Formula; Space group; System; Functional; Theoretical band gap [eV]; lab value
Sr2ZnPAs; P21/m; (100) face, thickness t = 7.0 Å; DFT-HSE06; 1.1; -
SnGe2; C2/m; -; r²SCAN+rVV10; 0.0; -
Ti2RuNi2Al5; P4/mmm; (101) face, thickness t = 5.7 Å; DFT-r2SCAN; 0.0; -
CaScTaIr2; I-4m2; (100) face, thickness t = 8.7 Å; HSE12s; 0.0; -
RuPtNi2; P4/mmm; (110) surface, 7.4 Å film; DFT (LDA); 0.0; -
Mg3Y3IrZn2; P-62m; -; DFT-HSE06; 0.0; -
Nb4InB2P; P-6m2; (11-20) surface, 6.5 Å film; DFT-HSE06; 0.0; -
BaLaNO; R3m; (11-20) face, thickness t = 11.3 Å; DFT-HSE06; 1.6; -
Hf2TiMoN2; Amm2; (010) face, thickness t = 11.2 Å; optB88-vdW; 0.0; -
Cr4Ru; I4/m; (100) face, thickness t = 9.6 Å; HSE12s; 0.0; -
Ni4Cu3Al; I4/mmm; (100) face, thickness t = 7.2 Å; HSE12s; 0.0; -
NiAuSn4; P21/c; (001) surface, 13.2 Å film; MS0; 0.0; -
In2AsSb; C2/m; (100) face, thickness t = 13.5 Å; DFT-HSE06; 0.0; InAs0.50Sb0.50 (alloy, zinc blende, F-43m): band gap = 0.11 eV (film, 5 K, magneto-infrared transmission)
NiTa2O6; P42/mnm; (001) face, thickness t = 9.0 Å; DFT-r2SCAN; 1.8; -
Tl2TeCl4IBr; I4; -; DFT-HSE06; 2.9; -
NaLi3H4Se4; P2; -; DFT-HSE06; 3.8; -